DFT results

In2GaAlS6 in P-6m2 was studied in SevenNet-l3i5 (machine-learned potential) (remark: without LO-TO splitting), where its highest-frequency Γ mode without LO–TO splitting equals 420 cm^-1.
Within rev-vdW-DF2, Ge2SSe in P21/m (-1.6% uniaxial strain along [100]) is found to have a distance from sulfur to the furthest atom in its first coordination sphere of 2.498 angstrom and a mean strain normal to the load axis of 0.444 %.
Within PBE+D3(BJ), HfSnSe3Te in Cm, no. 8 (+3% equibiaxial strain in (100)) is found to have a unit-cell parameter a of 13.95 angstrom, a cell length b of 3.854 angstrom, a lattice parameter c of 7.102 angstrom, a crystal density of 6.681 g/cc, an average nearest-neighbour interatomic distance of 2.740 angstrom and a shortest bond length from Hf to its first coordination sphere of 2.668 angstrom.
Within PBEsol+D3(BJ)-ATM, ThO2 in Fm-3m, no. 225 (-1% equibiaxial strain in (001)) is found to have a V/N of 14 Å^3/atom. When unstrained ThO2 (Fm-3m) is measured, the volume is 14.57 Å³/atom (diffraction).
Al2Ti in Fm-3m was studied in DFT (PBEsol), where its density of states within about 0.2 eV of the Fermi energy equals 0.639 states/eV per atom, its Fermi velocity averaged over the Fermi surface equals 4.124 10⁵ m/s, its polycrystalline shear modulus in the Voigt-Reuss-Hill approximation equals 8.71 GPa, its aggregate Young's modulus Y (VRH) equals 25.17 GPa, its elastic modulus C11 equals 87.99 GPa and its elastic modulus C12 equals 68.98 GPa.
cubic LaAlO3 in Pm-3m (at 9 GPa) was studied in HSE06 hybrid DFT, where its calculated E_gap equals 5.0 eV. In experiments on LaAlO3 (perovskite, R-3c) at ambient pressure, the band gap is 5.6 eV.
HfZr2SiO8 in P-42m, no. 111 (at a pressure of 7.5 GPa) was studied in DFT (PBEsol), where its unit-cell parameter a equals 4.951 angstrom, its lattice parameter c equals 4.945 angstrom, its crystal density equals 7.082 g/cc, its average nearest-neighbour interatomic distance equals 1.883 angstrom and its avg. NN distance at the Si site (4 neighbors) equals 1.675 angstrom.
Li4CoF7 in F-43m, no. 216 (-0.75% equibiaxial strain in (001)) was studied in PET-OMat-S (machine-learned potential), where its V/N equals 12 Å^3/atom.
Within DFT (PBEsol), SrAl2Si2 in P-3m1, no. 164 (+2% [0001] uniaxial strain) is found to have a unit-cell parameter a of 4.164 angstrom, a lattice parameter c of 7.475 angstrom, a crystal density of 2.926 g/cc, an average nearest-neighbour interatomic distance of 2.648 angstrom, a shortest bond length from Al to its first coordination sphere of 2.519 angstrom and a distance from aluminum to the furthest atom in its first coordination sphere of 2.602 angstrom. Experiment gives unstrained SrAl2Si2 (trigonal CaAl2Si2-type, P-3m1) a = 4.19, c = 7.429 Å (powder XRD).
Within SevenNet-0 (machine-learned potential), W3MoGeSi7 in I4mm, no. 107 is found to have a polycrystalline shear modulus in the Voigt-Reuss-Hill approximation of 57.77 GPa, an aggregate Young's modulus Y (VRH) of 158.2 GPa, an elastic modulus C11 of 257.9 GPa, an elastic modulus C12 of 143.1 GPa, an elastic modulus C13 of 163.0 GPa and an elastic modulus C33 of 407.3 GPa.
Within DFT (PBE), Al2B3N5 in R3m (+3% uniaxial strain along [0001]) is found to have an average electron effective mass of 0.47 m_0.
Within optB88-vdW, GeZrN2 in R-3m, no. 166 (remark: doubtful: the gap is so narrow that the bands may be inverted) is found to have a hole effective mass (harmonic mean over directions) of 0.269 m_0.
Al5B2N7 in R3m, no. 160 was studied in r2SCAN meta-GGA, where its average electron effective mass equals 0.39 m_0.
In2S2Se in P-3m1, no. 164 was studied in PBE+D3(BJ) (remark: without LO-TO splitting), where its highest-frequency Γ mode without LO–TO splitting equals 291 cm^-1.
zinc-blende InP in F-43m (-2% biaxial strain in the (001) plane) was studied in GFN1-xTB (tight binding), where its lowest zone-centre optic mode frequency (negative when imaginary) equals 340.2 cm^-1.
EuAg5 in P6/mmm was studied in PET-OMat-S (machine-learned potential), where its V/N equals 22 Å^3/atom. In experiments on it, the volume is 21.17 Å³/atom (diffraction).
Within DFT (PBE), Nb3WNi4Si4 in Pm, no. 6 (-2.4% equibiaxial strain in (001)) is found to have a density of states within about 0.4 eV of the Fermi energy of 0.581 states/eV per atom.
AgCu2AuSn2 in I4mm, no. 107 was studied in optB88-vdW, where its density of states within about 0.2 eV of the Fermi energy equals 0.337 states/eV per atom.
Within DFT (PBE), Pb3ZrTi2O9 in Pmm2, no. 25 (+1.6% equibiaxial strain in (001)) (remark: doubtful) is found to have a lattice parameter c of 4.450 angstrom.
LaAg2 in P6/mmm, no. 191 was studied in r2SCAN meta-GGA, where its density of states within about 0.2 eV of the Fermi energy equals 0.767 states/eV per atom and its Fermi velocity averaged over the Fermi surface equals 4.565 10⁵ m/s.
Al3GaO6 in Cm, no. 8 (+3% equibiaxial strain in (010)) was studied in DFT (PBE), where its lowest zone-centre optic mode frequency (negative when imaginary) equals 147.0 cm^-1.
Within PET-OMAD-S (machine-learned potential), HfTi3Si3Ge in Pm is found to have a V/N of 15 Å^3/atom.
Zr3Si5C8 in P3m1, no. 156 ([0001] axis strained by +2%, remaining dimensions unchanged) was studied in DFT (PBE), where its average electron effective mass equals 0.85 m_0.
Cd3ZnS2Se2 in Pm (+2.4% biaxial strain in the (001) plane) was studied in HSE06@PBE, where its calculated E_gap equals 1.6 eV.
Sn3C2Ge in Cm, no. 8 was studied in PET-OMat-S (machine-learned potential), where its V/N equals 20 Å^3/atom.
Within DFT-LDA, CdCl2-type NiCl2 is found to have a V/N of 18 Å^3/atom. In experiments on NiCl2 (R-3m), the volume is 20.31 Å³/atom (diffraction).
Sn4S7Se in Pm, no. 6 was studied in PBE+D3(BJ), where its shortest bond length from Sn to its first coordination sphere equals 2.578 angstrom and its distance from tin to the furthest atom in its first coordination sphere equals 2.692 angstrom.
Within r2SCAN meta-GGA, Cu6V2O7 in P21/c, no. 14 is found to have a largest on-site spin moment of 1.130 μ_B.
Within LDA+SOC, YNbSe2Te2 in P-6m2, no. 187 (remark: doubtful) is found to have a density of states within about 0.2 eV of the Fermi energy of 0.992 states/eV per atom.
HfTa3Si4 in Pmm2, no. 25 was studied in DFT-LDA, where its V/N equals 16 Å^3/atom.
Within r2SCAN meta-GGA, NiZnSn2 in P-3m1, no. 164 (at a pressure of 2.5 GPa) is found to have a density of states within about 0.2 eV of the Fermi energy of 0.362 states/eV per atom and a Fermi velocity averaged over the Fermi surface of 9.353 10⁵ m/s.
Within HSE06@PBE, CdSbInS4 in I-4, no. 82 is found to have a calculated E_gap of 1.4 eV.